DFT results

tetragonal BiOI
functional: HSE06+D3
remark: without LO-TO splitting
highest phonon wavenumber at q = 0 (without LO–TO splitting): 462 cm⁻¹

Na2O (Fm-3m)
functional: PET-OMATPES (a learned potential that was trained on r2SCAN), at its own relaxed structure and not DFT's
volume: 13.7 A^3/atom
measured: volume = 14.25 Å³/atom (diffraction)

GaCl₃ (C2/m)
functional: HSE06
calculated VBM–CBM gap: 5.85 eV

Mo2S3 (P21/m)
functional: revPBE
net magnetization: 0.00 μB per atom

rhombohedral Ni₃S₂
functional: optB88-vdW
volume: 13.6 A^3/atom
measured: volume = 13.50 Å³/atom (diffraction)

PdGa (P2₁3)
functional: optB86b-vdW
speed of sound for longitudinal waves: 4.64 km/s
transverse sound velocity: 2.34 km/s
Debye temp.: 317 K

BaMn₂P₂ (I4/mmm)
functional: HSEsol
Debye temp.: 327 K
measured: Debye temperature = 348 K (ThCr2Si2-type tetragonal, single crystal, calorimetric, low-temperature heat capacity)

rock-salt BaS
functional: rev-vdW-DF2
volume: 32.4 A^3/atom
measured: volume = 32.58 Å³/atom (diffraction)

PbVO₂(SeO₃)F (Pbca), on the r2SCAN structure
functional: CAM-B3LYP
calculated direct band gap: 7.09 eV

ThOS (P4/nmm)
functional: vdW-DF3-opt2
E_form: -3.24 eV atom⁻¹

BaMn2As2 (I4/mmm)
functional: HSE06+D3
a: 4.143 angstrom
unit cell dimension c: 13.258 angstrom
measured: a = 4.169, c = 13.473 Å (tetragonal ThCr2Si2-type, single crystal, 293 K, single-crystal x-ray diffraction)

Rb2In2(Te4O10)(TeO3)2 (P-1)
functional: r²SCAN
crystal cohesive energy: 3.90 eV atom⁻¹

RbBa2P5O15 (Pc)
functional: PBE0
calculated VBM–CBM gap: 7.88 eV

spinel CdCr₂Se₄
functional: HSEsol
static relative permittivity: 11.1
measured: static permittivity = 10.28 (spinel, 300 K)

BaEr₂ZnO₅ (Pnma)
functional: RPBE
volume: 14.3 A^3/atom
measured: volume = 13.70 Å³/atom (diffraction)

C15 HfZn₂
functional: vdW-DF2
spin magnetic moment of Hf: 0.33 μ_B